Q: What does PET-OMAD-S (machine-learned potential) give for CuIr3 (space group Pm-3m)?
A: The transverse speed of sound in a polycrystal is 2.453 km/s and the elastic Debye temperature is 343.1 K.

Task: estimate the rev-vdW-DF2 result for AuCu3-type MgPd3.
Answer: density of states within about 0.2 eV of the Fermi level 1.000 states/eV per atom

Q: What does r2SCAN give for W4Nb (space group R-3m)?
A: The lowest optical phonon at the zone centre (negative if imaginary) is 163.9 cm⁻¹.

Q: What does PBEsol on HSE06 bands + spin-orbit coupling give for Zr2N2S (space group P-3m1, #164) ((0001) plane strained biaxially by +1.5%)?
A: The electron mobility at 300 K (mean over directions) is 185.9 cm²/(V s), the electron mobility at 300 K (in the strained plane, on average) is 219.9 cm²/(V s), the electron mobility at 300 K (normal to the strained plane) is 117.9 cm²/(V s), the hole mobility at 300 K (mean over directions) is 185.8 cm²/(V s), the hole mobility at 300 K (in the strained plane, on average) is 172.9 cm²/(V s) and the hole mobility at 300 K (normal to the strained plane) is 211.5 cm²/(V s).

Q: What does WC give for TiAu2Al (space group Fm-3m, #225) (remark: doubtful)?
A: The mean Fermi velocity is 4.238 10⁵ m/s.

In the lab, KLiSe (P4/nmm) shows a = 4.517, c = 7.241 Å (Guinier X-ray powder diffraction).
Task: estimate the PBEsol result for KLiSe (space group P4/nmm, #129).
Answer: density 2.907 g/cm³, mean distance to the nearest neighbour 2.851 Å, lattice constant a 4.458 Å, lattice constant c 7.187 Å and mean distance from the Se site to its 4 nearest neighbours 2.625 Å

When LaNiBN (P4/nmm) is measured, the volume is 13.29 Å³/atom (diffraction).
Q: What does PBE give for LaNiBN (space group P4/nmm, #129)?
A: The volume is 13.1 Å³ per atom.

Task: estimate the PBEsol result for magnesium metagermanate ilmenite (at 12 GPa).
Answer: change in volume -5.792 %

Q: What does PET-OMat-S (machine-learned potential) give for TiPtCoAl (space group P4mm, #99)?
A: The formation energy is -0.70 eV per atom.

Q: What does LDA give for rock-salt strontium sulfide?
A: The longitudinal speed of sound in a polycrystal is 5.289 km/s, the transverse speed of sound in a polycrystal is 3.098 km/s and the elastic Debye temperature is 346.5 K.

Measurements on CaF2 (Fm-3m) find a volume of 13.59 Å³/atom (298 K, diffraction).
Q: What does LDA give for CaF2 (space group Fm-3m)?
A: The volume is 12.5 Å³ per atom.

As measured, GaP0.5As0.5 (alloy, F-43m) has a band gap of 2.05 eV.
Q: What does LDA give for CuAu-ordered Ga2AsP?
A: The theoretical band gap is 1.05 eV.